DFT results

GW (G0W0@PBE) run on tetragonal PtS, at 10 GPa finished: theoretical band gap = 0.70 eV [experiment: PtS (P42/mmc) at ambient pressure: optical gap = 0.8 eV (300 K, direct)]
PET-OMAD-S (machine-learned potential) run on cubic KLi3I4 [Pm-3m, cubic] finished: elastic Debye temperature = 171.2 K
HSE06@PBE run on hexagonal LaBr3 [P6_3/m, hexagonal] finished: theoretical band gap = 5.54 eV [experiment: band gap = 5.9 eV]
DFT-PBE run on cubic Li4I3Cl [Pm-3m, cubic] (remark: doubtful: the cell and its end members may not have kept one structure) finished: energy of mixing from LiCl and LiI in the Fm-3m structure = 49.59 meV/atom
DFT (LDA) run on half-Heusler MgAgAs finished: density of states within about 0.2 eV of the Fermi level = 0.107 states/eV per atom
DFT (LDA) run on cubic Sc4AsP3 [Pm-3m, cubic] finished: volume = 18.0 Å³ per atom
DFT-PBEsol run on hexagonal YAuSn [P6_3mc, hexagonal], on the lattice of YAuGe finished: density of states within about 0.2 eV of the Fermi level = 0.156 states/eV per atom, Drude plasma energy (mean over directions) = 1.923 eV, Drude plasma energy (in the basal plane) = 2.095 eV, Drude plasma energy (along c) = 1.522 eV, resistivity times mean free path, ρλ (mean over directions) = 56.28 10⁻¹⁶ Ω m², resistivity times mean free path, ρλ (in the basal plane) = 58.13 10⁻¹⁶ Ω m²
WC run on CsCl-type ScRu finished: theoretical band gap = 0.00 eV
DFT-PBEsol run on Hf4Ni4SnGe3 [P-43m] finished: longitudinal speed of sound in a polycrystal = 5.046 km/s, transverse speed of sound in a polycrystal = 2.882 km/s, elastic Debye temperature = 373.2 K
SevenNet-0 (machine-learned potential) run on trigonal Nb2B [P-3m1, trigonal] finished: volume = 15.0 Å³ per atom
DFT (r2SCAN) run on rhombohedral RbLuTe2 [R-3m, rhombohedral] finished: theoretical smallest direct gap = 2.486 eV
DFT-PBEsol run on trigonal CdHgSe2 [P3m1, trigonal] finished: volume = 28.7 Å³ per atom
HSE06@PBE run on tetragonal B2NP [I-42d, tetragonal], +1.5% biaxial strain in the (110) plane finished: theoretical band gap = 3.29 eV
HSE06@PBE run on cubic CsAu [Pm-3m, cubic], +2.4% biaxial strain in the (110) plane finished: theoretical band gap = 1.02 eV [experiment: unstrained CsAu (Pm-3m): optical gap = 2.5 eV (strong excitonic absorption threshold, weaker absorption at lower energies, optical absorption)]
SCAN run on TaRuNiAl [P4mm] finished: density of states within about 0.2 eV of the Fermi level = 0.777 states/eV per atom, mean Fermi velocity = 3.575 10⁵ m/s, Drude plasma energy (mean over directions) = 4.721 eV, Drude plasma energy (in the basal plane) = 4.780 eV, Drude plasma energy (along c) = 4.601 eV, resistivity times mean free path, ρλ (mean over directions) = 9.108 10⁻¹⁶ Ω m²
DFT (LDA) run on L12 LuAl3 finished: volume = 17.3 Å³ per atom
PET-OMAD-S (machine-learned potential) run on half-Heusler LuNiSb [F-43m, cubic] finished: bulk modulus = 107 GPa
DFT-PBEsol run on β1-NiZn finished: bulk modulus = 172 GPa
GW (G0W0@LDA) run on rock-salt CaO [Fm-3m] finished: theoretical band gap = 6.10 eV [experiment: band gap = 6.9 eV (rocksalt)]
DFT (r2SCAN) run on rock-salt ScS [Fm-3m], +0.8% uniaxial strain along [001] finished: resistivity from phonons at 300 K (in the basal plane) = 35.24 μΩ cm, resistivity from phonons at 300 K (along c) = 39.83 μΩ cm, electron-phonon coupling constant λ = 0.972, electrons' mean free path at 300 K = 2.450 nm [experiment: unstrained ScS (Fm-3m): resistivity = 20 μΩ cm (300 K); unstrained ScS (rocksalt, Fm-3m): electron–phonon coupling constant = 0.61 (ceramic, by McMillan's formula, specific heat with McMillan formula)]
RPBE run on hexagonal NbMoN2 [P6_3/mmc, hexagonal] finished: energy of formation = -0.79 eV per atom
DFT-PBEsol run on B2PSb [R3m] finished: lattice constant a = 3.452 Å, lattice constant c = 17.00 Å, density = 4.952 g/cm³, mean distance to the nearest neighbour = 2.026 Å, shortest distance from B to its first shell of neighbours = 1.926 Å, longest distance from B to its first shell of neighbours = 2.277 Å
DFT-PBE run on tetragonal TiSiC2 [P-4m2, tetragonal], -1% biaxial strain in the (110) plane finished: mean electron mass = 0.51 electron masses
DFT-PBE run on AlBP2 [P3m1], -1% biaxial strain in the (11-20) plane finished: volume = 15.9 Å³ per atom
WC run on zinc-blende ZnS [F-43m], at 4.5 GPa finished: mean electron mass = 0.18 electron masses [experiment: ZnS (F-43m) at ambient pressure: electron mass = 0.2 m_e (infrared cyclotron resonance in pulsed fields)]
MACE-MPA-0 (machine-learned potential) run on trigonal ZrNbC2 [P-3m1, trigonal] finished: volume = 12.8 Å³ per atom
DFT-PBEsol run on tetragonal NbWMo [I4mm, tetragonal] finished: lattice constant a = 3.176 Å, lattice constant c = 9.575 Å, density = 12.82 g/cm³, mean distance to the nearest neighbour = 2.734 Å
DFT-PBE run on trigonal ScGaAlN3 [P3m1, trigonal] finished: mean electron mass = 0.47 electron masses
Stillinger-Weber (force field) run on wurtzite ZnTe, -1.2% biaxial strain in the (0001) plane finished: energy relative to the unstrained cell = 2.204 meV/atom, mean in-plane stress, positive in tension = -1.053 GPa
PET-OMAD-S (machine-learned potential) run on rocksalt BaS, +1% biaxial strain in the (001) plane finished: energy relative to the unstrained cell = 2.160 meV/atom, mean in-plane stress, positive in tension = 1.050 GPa
DFT (r2SCAN) run on alpha-Pt2Si, at 3 GPa finished: density of states within about 0.2 eV of the Fermi level = 0.234 states/eV per atom, mean Fermi velocity = 11.15 10⁵ m/s
DFT-PBEsol run on cubic CaMg7Ge4 [P-43m, cubic] finished: density = 3.085 g/cm³, mean distance to the nearest neighbour = 2.779 Å, lattice constant a = 6.460 Å, mean distance from Mg to its 4 nearest neighbours = 2.790 Å, mean distance from Ca to its 4 nearest neighbours = 2.852 Å